Calculated properties

We ran LDA on an atomically thin sheet of SnSe (tin(II) selenide) (remark: doubtful: the k-points may have missed a band edge, or a crossing of bands) and found that its electron affinity is 3.74 eV.
We ran r2SCAN on an atomically thin sheet of SnS$_2$ (stannic sulfide) and found that its ionization potential is 7.12 eV.
We ran vdW-DF on an atomically thin sheet of AgBr (silver monobromide) and found that its mean in-plane Young's modulus of the sheet is 4.41 N/m.
We ran PBEsol+D3(BJ) on γ-dimagnesium silicate and found that its volume is 9.3 Å³ per atom. Experiment gives it a volume of 9.36 Å³/atom (diffraction).
We ran PBEsol on monoclinic MgZnSi$_2$N$_4$ in Pc (pressure: 10 GPa) and found that its longest distance from N to its first shell of neighbours is 1.743 Å and its change in volume is -4.599 %.
When monoclinic tantalum niobium phosphide TaNb$_3$P$_4$ in C2/m is calculated with LAK, the density of states within about 0.2 eV of the Fermi level is 0.671 states/eV per atom.
We ran PBEsol on hexagonal CuInS$_2$ (copper indium disulfide) in P6$_3$/mmc and found that its density is 4.482 g/cm³, its mean distance to the nearest neighbour is 2.235 Å, its lattice constant a is 3.859 Å, its lattice constant c is 13.93 Å and its mean distance from the In site to its 6 nearest neighbours is 2.618 Å. Experimentally, CuInS2 (chalcopyrite, I-42d) has a density of 4.75 g/cm³.
We ran PBE on cubic lanthanum manganese bromide La$_3$MnBr$_3$ in Pm$\bar{3}$m (remark: not the ground state) and found that its density is 5.232 g/cm³, its mean distance to the nearest neighbour is 3.045 Å, its lattice constant a is 6.089 Å and its mean distance from the Mn site to its 6 nearest neighbours is 3.045 Å.
When trigonal gallium aluminum nitride GaAlN$_2$ in P3m1 (uniaxially strained by +0.5% along [1$\bar{1}$00]) is calculated with PET-OMat-S+D3(BJ) (machine-learned potential), the energy relative to the unstrained cell is 0.269 meV/atom and the uniaxial stress, positive in tension is 1.579 GPa.
We ran HSE06 on rhombohedral tetraaluminium tricarbide in R$\bar{3}$m (+3% (0001) biaxial strain) and found that its calculated band gap is 2.08 eV. When unstrained Al4C3 (R-3m) is measured, the band gap is 2.3 eV (single crystal, optical absorption).
When tetragonal Cs$_2$ClBr in P4/mmm (+3% (001) biaxial strain, out-of-plane dimension fixed) is calculated with PBEsol+D3(BJ), the hole mass (harmonic mean over directions) is 0.978 m_e, the energy relative to the unstrained cell is 8.241 meV/atom and the mean in-plane stress, positive in tension is 1.295 GPa.
When orthorhombic barium manganese vanadium oxide Ba$_2$MnVO$_6$ in Pmm2 is calculated with PBEsol, the density of states within about 0.2 eV of the Fermi level is 0.213 states/eV per atom, the spin polarisation near the Fermi level is 4.70 % and the largest spin moment on one atom is 2.845 μB.
We ran PBE on orthorhombic Sn$_3$GeSi$_2$ in Imm2 and found that its energy of formation is 0.13 eV per atom.
We ran PBEsol on tetragonal Cu$_2$ZnSnSe$_4$ (copper zinc tin selenide) in I$\bar{4}$2m (pressure: 2 GPa) and found that its volume is 22.1 Å³ per atom. In the lab, Cu2ZnSnSe4 (I-42m) at ambient pressure shows a volume of 22.93 Å³/atom (diffraction).
We ran PBE+D3(BJ) on trigonal In$_2$SeS in P$\bar{3}$m1 (+1% (0001) biaxial strain, out-of-plane dimension fixed) and found that its calculated smallest direct gap is 0.445 eV.
We ran PBE on tetragonal NbAs (niobium monoarsenide) in I4$_1$md and found that its lowest optical phonon at the zone centre (negative if imaginary) is 140.6 cm⁻¹.
When tetragonal AgSbO$_2$ in P4mm is calculated with PBE+D3(BJ), the lattice constant a is 3.810 Å, the lattice constant c is 4.057 Å, the density is 7.375 g/cm³ and the mean distance to the nearest neighbour is 2.182 Å.
We ran PBE+D3(BJ) on monoclinic SnPtS$_2$Se$_2$ in Pm (remark: doubtful) and found that its mean electronic relative permittivity is 16.58 and its long-wavelength refractive index (mean over directions) is 4.072.
We ran rev-vdW-DF2 on orthorhombic cadmium lead sulfide CdPb$_5$S$_6$ in Cmm2 (remark: doubtful: the gap is so narrow that the bands may be inverted) and found that its hole mass (harmonic mean over directions) is 0.267 m_e.
We ran revPBE on cubic Ag-Ni-Sn compound AgNi$_2$Sn in Fm$\bar{3}$m and found that its density of states within about 0.2 eV of the Fermi level is 0.630 states/eV per atom and its mean Fermi velocity is 5.602 10⁵ m/s.
When hexagonal V-Sn compound VSn$_2$ in P6$_4$22 (uniaxially strained by +1.2% along [0001]) is calculated with PBE, the density of states within about 0.2 eV of the Fermi level is 0.655 states/eV per atom, the spin polarisation near the Fermi level is 26.72 % and the largest spin moment on one atom is 0.701 μB.
When cubic Na-Hg compound NaHg$_3$ in Pm$\bar{3}$m is calculated with AM05 (remark: doubtful: the pseudopotential, basis or grid may have caused an error), the volume is 20.1 Å³ per atom.
When TiRu6Ge3Si3 in P3m1 is calculated with MACE-MPA-0 (machine-learned potential) (remark: without LO-TO splitting), the top optical phonon is 416 cm⁻¹.
When CuAuBrI in Pmm2 (at 6 GPa) is calculated with PET-OMAD-S (machine-learned potential), the volume is 24.6 Å³ per atom.